Simulation summary

1. GaAl (P-3m1), +1.2% biaxial strain in the (0001) plane: PBE (remark: doubtful) E(ε) − E(0) 2.245 meV atom⁻¹
2. L12 TiPt3: MEAM (force field) (remark: without LO-TO splitting) highest phonon wavenumber at q = 0 (without LO–TO splitting) 304 cm⁻¹
3. CdHgS2 (R3m), +0.5% uniaxial strain along [11-20]: Stillinger-Weber (force field) frequency of the lowest Γ-point optical mode (negative values denote imaginary frequencies) 74.29 cm⁻¹
4. L10 NiZn: PET-MAD-S 1.6 (machine-learned potential) (remark: without LO-TO splitting) highest phonon wavenumber at q = 0 (without LO–TO splitting) 266 cm⁻¹
5. sphalerite ZnSe, +1.5% biaxial strain in the (001) plane: PBEsol (remark: without LO-TO splitting) highest phonon wavenumber at q = 0 (without LO–TO splitting) 207 cm⁻¹ [measured: unstrained ZnSe (zinc blende, F-43m): highest zone-centre phonon = 205 cm⁻¹ (powder, 300 K, Raman scattering)]
6. CdZn3Te4 (Cm): GLLB-SC electron effective mass m* 0.10 m0
7. SnGe3SSe2Te (Pmm2): PET-OMat-S (machine-learned potential) atomic volume 25.5 Å³/atom
8. LaIr3Si2 (P6/mmm): PET-MAD-S 1.6 (machine-learned potential) atomic volume 16.9 Å³/atom
9. Sn3STe2 (P-3m1): PET-OMAD-S (machine-learned potential) isotropic shear modulus μ (Hill approximation) 23.12 GPa, VRH-averaged elastic modulus E 59.91 GPa, elastic stiffness coefficient c11 79.82 GPa, elastic stiffness coefficient c12 28.12 GPa, elastic stiffness coefficient c13 41.14 GPa, elastic stiffness coefficient c33 60.39 GPa
10. Mg3P2 (P-3m1): LDA (VWN) electron effective mass m* 0.33 m0
11. NbTaZr2Si4 (Pmmm), on the lattice of NbTaV2Si4: PBEsol average nearest-neighbor distance ⟨dNN⟩ 2.523 Å, mean bond length between the Zr site and its 12 nearest neighbours 2.747 Å
12. Cu6Ir3Pt (P-6m2), at 8 GPa: LDA atomic volume 12.2 Å³/atom
13. Sc4Te2Se (R-3m): PET-MAD-S 1.6 (machine-learned potential) (remark: without LO-TO splitting) highest phonon wavenumber at q = 0 (without LO–TO splitting) 238 cm⁻¹
14. MnFe2 (Fmmm), +4.5% shear strain between [001] and [100]: PBE D(E) averaged from about 0.2 eV below to about 0.2 eV above EF 1.175 states/eV per atom, avg. Fermi velocity vF 2.934 10⁵ m/s, spin polarisation in the vicinity of the Fermi level 49.20 %, maximum spin magnetic moment on a single atom 2.151 μ_B, E(ε) − E(0) 9.931 meV atom⁻¹, shear stress component 6.235 GPa
15. Ba2Ni5Ge4 (C2/m), -0.8% biaxial strain in the (010) plane: PBEsol D(E) averaged from about 0.4 eV below to about 0.4 eV above EF 0.588 states/eV per atom, E(ε) − E(0) 1.179 meV atom⁻¹, avg. in-plane stress (+ = tension) -1.296 GPa
16. BiSbTe3 (P3m1), at 0.5 GPa: r²SCAN+D3(BJ) atomic volume 33.2 Å³/atom
17. K2OsCl5Br (I4mm): RPBE atomic volume 31.2 Å³/atom
18. SnMgO2, 2D slab, +2% biaxial strain in its plane: HSE06@PBE EA 2.64 eV
19. Ta2NbMoP4 (P3m1): rSCAN (remark: doubtful: it includes the strain energy of another functional's geometry) ΔHf -0.96 eV/atom
20. YScO3 (R-3): MACE-MPA-0 (machine-learned potential) elastic stiffness coefficient c44 70.94 GPa, isotropic Poisson ratio (VRH) 0.300, longitudinal sound speed in the polycrystalline material 7.322 km/s, transverse wave speed cT in a polycrystalline solid 3.917 km/s, Debye temperature derived from elastic moduli 549.1 K
21. SiZrN2 (P4/mmm): PBEsol (remark: without LO-TO splitting) highest phonon wavenumber at q = 0 (without LO–TO splitting) 539 cm⁻¹
22. In4P2AsSb (P-4m2), -1.5% biaxial strain in the (001) plane: HSE06 calculated minimum direct band gap 0.419 eV
23. TiPtTe4 (P2/m), at 6 GPa: PBE+D3(BJ) D(E) averaged from about 0.2 eV below to about 0.2 eV above EF 0.578 states/eV per atom, spin polarisation in the vicinity of the Fermi level 8.44 %, maximum spin magnetic moment on a single atom 0.089 μ_B
24. Sr2NiTeO6 (I4/m): WC (remark: not the ground state) calculated band gap 0.24 eV [measured: Sr2NiTeO6 (C2/m): band gap = 3.97 eV (powder, diffuse reflectance)]
25. Al2PBr (R3m): PBE+D3(BJ) atomic volume 25.6 Å³/atom
26. VPBr (P-6m2): r2SCAN (remark: doubtful: it includes the strain energy of another functional's geometry) ΔHf -0.29 eV/atom
27. MgCd3Zn2S6 (P3m1), +2% biaxial strain in the (0001) plane: GLLB-SC calculated minimum direct band gap 2.759 eV
28. ZrHfO4 (P-4m2), +1.2% uniaxial strain along [110]: PBE atomic volume 11.5 Å³/atom
29. SnSi9 (R3m): PET-MAD-S 1.6 (machine-learned potential) frequency of the lowest Γ-point optical mode (negative values denote imaginary frequencies) 56.35 cm⁻¹
30. TaO2F (P42/mmc), at 1.5 GPa: PET-MAD-S 1.6 (machine-learned potential) atomic volume 14.9 Å³/atom
31. MgZnO2 (Pm), +1.5% shear strain between [001] and [010]: PBEsol (remark: doubtful) directionally averaged hole effective mass (harmonic mean) 0.776 m0
32. SnGe7C4 (Cm): PBEsol mean bond length between the C site and its 4 nearest neighbours 2.006 Å